formula & space group & case & experiment & functional & remark & result \\
\hline
trigonal MgZn2Se3 & P3m1, trigonal & - & - & PBEsol & - & density 4.593 g/cm³; mean distance to the nearest neighbour 2.467 Å; lattice constant a 4.047 Å; lattice constant c 19.98 Å; mean distance from the Se site to its 4 nearest neighbours 2.486 Å \\
FePd6Au & P4/mmm & +1.5% biaxial strain in the (110) plane & - & MACE-MPA-0 (machine-learned potential) & - & energy relative to the unstrained cell 5.736 meV/atom; mean in-plane stress, positive in tension 3.910 GPa \\
hexagonal Ta2W3N5 & P-6m2, hexagonal & biaxially strained by +1.6% in the (0001) plane & - & TPSS & - & density of states within about 0.2 eV of the Fermi level 0.379 states/eV per atom \\
Fe6PtNi & P-6m2 & - & - & BLYP & - & net moment 0.83 μB/atom \\
monoclinic ordered MnS0.5Te0.5 & P21/m, monoclinic & uniaxial strain ε = -2.4% along [001] & - & PBE & - & net moment 0.00 μB/atom \\
tetragonal chromium nitride & I4/mmm, tetragonal & biaxially strained by +2.4% in the (001) plane & - & PBEsol & doubtful & density of states within about 0.4 eV of the Fermi level 0.605 states/eV per atom \\
fcc cadmium & - & - & Cd (P63/mmc): volume = 21.59 Å³/atom (diffraction) & r2SCAN & - & volume 21.8 Å³/atom \\
Cd3ZnS3Se & R3m & +1.6% biaxial strain in the (10-10) plane & - & Stillinger-Weber (force field) & without LO-TO splitting & top optical phonon 405 cm-1 \\
NbRu2Al & Fm-3m & at 3 GPa & NbRu2Al (Fm-3m) at ambient pressure: volume = 14.43 Å³/atom (diffraction) & r2SCAN & - & volume 14.4 Å³/atom \\
orthorhombic cesium strontium chloride & Cmcm, orthorhombic & biaxially strained by +1.5% in the (100) plane & - & SevenNet-l3i5+D3(BJ) (machine-learned potential) & - & volume 34.7 Å³/atom \\
Al2AsSb & R3m & +3.6% shear strain between [0001] and [1-100] & - & PBE & - & energy relative to the unstrained cell 3.113 meV/atom; shear stress 1.024 GPa \\
orthorhombic TiTaSiGe & Pmmm, orthorhombic & biaxially strained by -4.5% in the (001) plane & - & PBEsol & - & volume 14.9 Å³/atom \\
Hg4S2SeTe & P1 & Cm order with 54% unlike pairs & - & PBEsol & - & volume 28.5 Å³/atom \\
lautite (CuAsS) & - & biaxially strained by -1% in the (001) plane & unstrained CuAsS (Pnma): volume = 19.37 Å³/atom (diffraction) & PBE & - & volume 19.9 Å³/atom \\
cubic vanadium nitride & Fm-3m, cubic & under 9 GPa pressure & VN (Fm-3m): Poisson's ratio = 0.256 (film, VRH average of measured elastic constants); VN (Fm-3m) at ambient pressure: shear modulus = 159 GPa (isotropic average); VN (NaCl type, Fm-3m) at ambient pressure: Young's modulus = 357 GPa; VN (cubic, Fm-3m): C11 = 530 GPa (epitaxial single-crystal film on MgO(001), 1.2 um thick, SAW velocity directional variation), C12 = 121 GPa (epitaxial single-crystal film on MgO(001), 1.2 um thick, SAW velocity directional variation), C44 = 138 GPa (epitaxial single-crystal film on MgO(001), 1.2 um thick, SAW velocity directional variation) & PET-OMAD-S (machine-learned potential) & - & shear modulus (Hill average) 158.1 GPa; Young's modulus (Hill average) 411.7 GPa; elastic constant C11 697.3 GPa; elastic constant C12 170.1 GPa; elastic constant C44 110.9 GPa; Poisson's ratio (Hill average) 0.302 \\
monoclinic zirconium tetrachloride & P2/c, monoclinic & - & volume = 27.82 Å³/atom (diffraction) & MACE-MPA-0+D3(BJ) (machine-learned potential) & - & volume 28.4 Å³/atom \\